- zinc-blende aluminum nitride, (110) face, thickness t = 6.2 Å: HSE06@PBE electron affinity 2.85 eV [measured: AlN (P63mc): electron affinity 1.9 eV]
- HfPtS₄, freestanding sheet: r2SCAN+rVV10 electron affinity 4.85 eV
- β-germanium(IV) nitride, (0001) face, thickness t = 6.2 Å: PBE0@PBE electron affinity 4.41 eV
- wurtzite CdS [P63mc], (11-20) surface, 10.5 Å film: HSE06@PBE electron affinity 4.18 eV [measured: CdS (P63mc): electron affinity 4.8 eV (single crystal, photoemission)]
- orthorhombic SrMgF₄ (strontium magnesium fluoride) [Cmc2₁, #36], (010) face, thickness t = 22.1 Å: PBE+D3(BJ) electron affinity 1.61 eV
- hexagonal cadmium telluride [P6₃mc, #186], (11-20) face, thickness t = 4.6 Å: DFT (PBEsol) electron affinity 3.27 eV [measured: CdTe (F-43m): electron affinity 4.28 eV (p-type)]
- tetragonal ordered PbS₀.₅Se₀.₅ [P4mm, #99], (110) face, thickness t = 15.3 Å: DFT-LDA electron affinity 3.92 eV
- rhombohedral Sb₂Te₃ (antimony(III) telluride) [R-3m, #166], freestanding sheet, 3L: RPBE+D3 electron affinity 4.18 eV
- rhombohedral ordered In₀.₅Al₀.₅As₀.₅Sb₀.₅ [R3m, #160], (11-20) face, thickness t = 8.6 Å: DFT (PBEsol) electron affinity 4.08 eV
- As2Se3 [C2/m], sheet, 4 layers: PBE+D3(BJ) electron affinity 4.47 eV
- monoclinic BiSb₃Te₆ [Pm, #6], freestanding sheet, 2L: DFT-LDA electron affinity 4.64 eV
- In5GaTe3Se3 [Cm], sheet, 2 layers: PBE+D3(BJ) (remark: doubtful) electron affinity 4.28 eV